GW (G₀W₀@r2SCAN) gives O4SZn (space group Pnma) a calculated bandgap energy of 7.54 eV.
DFT-HSE06 predicts that AsHgSbSr2 (space group Cmc21) has a calculated bandgap energy of 0.46 eV.
DFT-HSE06 gives MoO2(OH)2·H2O (space group Pc) a calculated bandgap energy of 3.94 eV.
DFT-HSE06 gives Be2O8P2Pb (space group P21/c) a calculated bandgap energy of 6.18 eV.
DFT-HSE06 predicts that AgBaScTe3 (space group P21/m) has a calculated bandgap energy of 0.97 eV.
DFT-r2SCAN gives Ba2BiCmO6 (space group P21/c) a calculated bandgap energy of 1.08 eV.
r2SCAN+U gives MnO8W2Y (space group P-1) a calculated bandgap energy of 0.98 eV.
r2SCAN+rVV10 predicts that Cs2S4ScTl (space group Fddd) has a calculated bandgap energy of 2.37 eV.
DFT-HSE06 gives Ag8BSe6 (space group Pmn21) a calculated bandgap energy of 0.00 eV.
DFT-HSE06 gives Cl3La2 (space group C2/m) a calculated bandgap energy of 0.80 eV.
DFT-r2SCAN predicts that CeCu2GdO2Se2 (space group P4mm) has a calculated bandgap energy of 0.38 eV.
DFT-HSE06 predicts that Br8CdCo2Cs (space group R-3) has a calculated bandgap energy of 0.18 eV.
DFT-r2SCAN predicts that Ag2Ba7Rh2 (space group P-1) has a calculated bandgap energy of 0.00 eV.
DFT-r2SCAN gives Al3ClNa4O12Si3 (space group P-43n) a calculated bandgap energy of 5.41 eV.
DFT-HSE06 gives CrI6MnTl (space group P312) a calculated bandgap energy of 1.22 eV.
DFT-r2SCAN predicts that MoSb2O6 (space group P-1) has a calculated bandgap energy of 1.75 eV.
DFT-r2SCAN predicts that CuPt3Sr2 (space group R-3m) has a calculated bandgap energy of 0.00 eV.
DFT-HSE06 predicts that Bi2SeS2 (space group R-3m) has a calculated bandgap energy of 1.35 eV.
r2SCAN+rVV10 gives K3AcSb2Se6 (space group C2/m) a calculated bandgap energy of 1.96 eV.
DFT-HSE06 gives Cs2AuPS4 (space group Pbcm) a calculated bandgap energy of 3.03 eV.
DFT-HSE06 predicts that Ca2Mo2O12Ra3Sr (space group P-4m2) has a calculated bandgap energy of 3.45 eV.
r2SCAN+rVV10 predicts that MnTe2 (space group R-3m) has a calculated bandgap energy of 0.00 eV.
DFT-HSE06 predicts that Fe2Mo3O8 (space group Cmc21) has a calculated bandgap energy of 1.95 eV. When Fe2Mo3O8 (polar hexagonal A2Mo3O8 (kamiokite type), P63mc) is measured, the band gap is 1.0 eV (single crystal, optical transmittance).
DFT-HSE06 gives Cu3F8 (space group P21/c) a calculated bandgap energy of 2.46 eV.